First-principles data

Pd₂Bi (space group Cmc2₁, no. 36), on the lattice of Pd2Sb
functional: HSEsol
DOS within ~0.4 eV of EF: 0.218 states/eV per atom

Ta₄Re (space group I4/m, no. 87), at 15 GPa
functional: LDA (VWN)
DOS within ~0.2 eV of EF: 0.755 states/eV per atom

Ca3GeSe4 (space group P4/mmm)
functional: sX-LDA
theoretical direct band gap: 1.258 eV

Mg₄Sc₅Ni (space group P4/mmm, no. 123), +1% uniaxial strain along [001]
functional: r2SCAN
unit-cell parameter a: 3.211 Å
unit-cell parameter c: 21.27 Å
ρ: 2.883 g/cm^3
average nearest-neighbour interatomic distance: 3.056 Å
shortest Sc–neighbor distance in the first coordination shell: 2.720 Å
maximum first-shell bond length around scandium: 3.268 Å

Ca₃PtCu (space group P2₁/m, no. 11)
functional: r2SCAN
avg. NN distance at the Pt site (8 neighbors): 3.053 Å

GaAlPAs (space group P3m1, no. 156), -1.5% biaxial strain in the (0001) plane
functional: PBEsol
unit-cell parameter a: 3.863 Å
unit-cell parameter c: 6.502 Å
ρ: 4.004 g/cm^3
average nearest-neighbour interatomic distance: 2.372 Å
shortest Al–neighbor distance in the first coordination shell: 2.362 Å
maximum first-shell bond length around aluminum: 2.463 Å

C₃H₇NO₂Se (space group P2₁2₁2₁, no. 19), on the lattice of C3H7NO2S
functional: rVV10
remark: doubtful
direction-averaged hole mass mh (harmonic mean): 6.329 m₀

ZrCo7 (space group Fm-3m), on the lattice of ZrIr7
functional: PBEsol
magnetic moment per atom: 1.3 μ_B/atom

stannite copper zinc germanium selenide, +0.75% biaxial strain in the (110) plane
functional: r2SCAN
strain energy: 0.952 meV atom⁻¹
mean in-plane stress (negative in compression): 0.926 GPa

Cs₂AgAuTe₂ (space group P-6m2, no. 187)
functional: PBEsol
stiffness matrix element C44: 11.79 GPa
Hill-averaged Poisson ratio: 0.287
aggregate compressional wave velocity VP: 2.760 km s⁻¹
transverse sound velocity vt of the polycrystalline aggregate: 1.509 km s⁻¹
elastic-constant Debye temperature TD: 152.1 K

Ti₃Mo₅ (space group Im-3m, no. 229)
functional: SevenNet-l3i5 (machine-learned potential)
compression modulus: 211 GPa

cubic hafnium(IV) nitride (space group I-43d, no. 220), +1.2% uniaxial strain along [111]
functional: GLLB-SC
theoretical direct band gap: 2.285 eV
measured: unstrained Hf3N4 (I-43d): band gap = 1.8 eV (at an unstated temperature, by x-ray absorption and emission)

Sc₃Ir₂Cd₃ (space group P-62m, no. 189)
functional: PBEsol
remark: without LO-TO splitting
ω_max(Γ): 269 1/cm

Ba2PbZr2O7 (space group I4/mmm), at 10 GPa
functional: PBEsol
electron effective mass m*: 0.53 m₀

double perovskite La₂ZnPtO₆
functional: HSE06
theoretical direct band gap: 3.376 eV

Ir₂CoAl₄ (space group P4/mmm, no. 123)
functional: r2SCAN
magnetic moment per atom: 0.1 μ_B/atom